Computed values

Calculations on CaGaScN2 [R3m] with DFT-PBEsol yield an energy of formation of -1.13 eV per atom.

With PET-MAD-S 1.6 (machine-learned potential), we obtain for SiGa [I-4m2, no. 119] an energy of formation of 0.35 eV per atom.

With DFT (r2SCAN), we obtain for AlBNSb [Pmm2, no. 25] (remark: doubtful: it includes the strain energy of another functional's geometry) an energy of formation of 0.05 eV per atom.

With DFT-PBE, we obtain for ScCuF4 [R-3m, no. 166] an energy of formation of -2.78 eV per atom.

With DFT (LDA), we obtain for TiMoTe4 [P-6m2, no. 187] (remark: doubtful: it includes the strain energy of another functional's geometry) an energy of formation of -0.41 eV per atom.

Calculations on SrMn2Al2O7 [C2/c, no. 15] with PBE+U yield an energy of formation of -2.73 eV per atom.

Calculations on La3YTi4O12 [Im-3m, no. 229] with DFT-PBEsol yield an energy of formation of -3.26 eV per atom.

With DFT (r2SCAN), we obtain for CaPbSn2O6 [P4/mmm, no. 123] an energy of formation of -1.94 eV per atom.

With DFT-PBE, we obtain for TbV6Ge6 [P6/mmm, no. 191] an energy of formation of -0.44 eV per atom.

With DFT-PBE, we obtain for YCoS3 [Pm-3m, no. 221] (remark: doubtful: it includes the strain energy of another functional's geometry) an energy of formation of -0.72 eV per atom.

With DFT (LDA), we obtain for RhPt2Ni [P3m1] (remark: doubtful: it includes the strain energy of another functional's geometry) an energy of formation of 0.10 eV per atom.

Measurements on GeO (phase not stated) find a formation enthalpy of -262 kJ/mol (298 K). With DFT (LDA), we obtain for germanium monoxide [Cmce, no. 64] (remark: doubtful: it includes the strain energy of another functional's geometry) an energy of formation of -1.12 eV per atom.

With DFT-PBEsol, we obtain for HfNbCN [P4/mmm, no. 123] an energy of formation of -1.21 eV per atom.

Calculations on Cs2K3AgO2Te [P-4m2, no. 115] with MS2 (remark: doubtful: it includes the strain energy of another functional's geometry) yield an energy of formation of -0.97 eV per atom.

In the lab, KBrF4 (I4/mcm) shows a formation enthalpy of -967.4 kJ/mol (quoted from Shagalov's 2010 dissertation). With r2SCAN+D3(BJ), we obtain for KBrF4 [I4/mcm] (remark: doubtful: it includes the strain energy of another functional's geometry) an energy of formation of -1.79 eV per atom.

With PBE+D3(BJ), we obtain for In4SeS3 [P3m1, no. 156] an energy of formation of -0.55 eV per atom.

With PET-MAD-S 1.6 (machine-learned potential), we obtain for Li4Br3Cl [Pm-3m, no. 221] an energy of formation of -1.89 eV per atom.

Calculations on Pb2SSe [Pmm2] with PET-OMAD-S (machine-learned potential) (remark: doubtful) yield an energy of formation of -0.53 eV per atom.

With DFT-PBE, we obtain for ScInAlN3 [I4mm, no. 107] an energy of formation of -0.78 eV per atom.

Calculations on Co6Ge2Si [P-6, no. 174] with DFT (r2SCAN) (remark: doubtful: it includes the strain energy of another functional's geometry) yield an energy of formation of -0.05 eV per atom.

With PET-OMAD-S (machine-learned potential), we obtain for InAlN2 [P3m1, no. 156] an energy of formation of -0.65 eV per atom.

In the lab, Sr2NiMoO6 (I4/m) shows a formation enthalpy of -2418 kJ/mol (powder, 298.15 K, drop solution calorimetry). Calculations on cubic strontium nickel molybdate with DFT-PBE (remark: doubtful: it includes the strain energy of another functional's geometry) yield an energy of formation of -2.18 eV per atom.

Calculations on yttrium palladium borocarbide [I4/mmm, no. 139] with AM05 yield an energy of formation of -0.53 eV per atom.

With MACE-MPA-0 (machine-learned potential), we obtain for WCo5 [Pmmm, no. 47] an energy of formation of 0.08 eV per atom.